First-principles data

ScTe (P63/mmc), +1% (0001) biaxial strain by hybrid DFT (HSE06) → average volume per atom 25.2 Å^3/atom [observed: unstrained ScTe (P63/mmc): volume = 24.71 Å³/atom (293 K, diffraction)]
Sr2FeTaO6 (Fm-3m) by DFT (r2SCAN) → magnetization M 0.50 Bohr magnetons per atom
Mg2Y3 (P4/mmm), under 6 GPa by DFT (r2SCAN) → R(589 nm) 52.06 %, k (589 nm) 3.004, k (193 nm) 1.605
Hf2MnSe3S3 (Cm), keeping the Ti2MnSe3S3 lattice by PBEsol+DMFT → largest persistent d-electron local moment in the paramagnet 3.285 μ_B, largest instantaneous d-electron local moment 3.512 μ_B
TiMn5Ge2 (P-4m2), under 12 GPa by LAK (remark: doubtful) → magnetization M 1.33 Bohr magnetons per atom
LaPt3B (P4mm) by SCAN (remark: doubtful: it includes the strain energy of another functional's geometry) → formation enthalpy -1.05 eV/atom
Pd2AuIn4 (C2/m) by hybrid DFT (HSE06) → lowest optical-branch frequency at the BZ center (negative for an imaginary mode) 60.86 cm⁻¹
TlInCuCl2Br2 (Cmmm) by DFT-PBEsol → total energy with respect to the Cmcm-ordered phase 0.894 meV/atom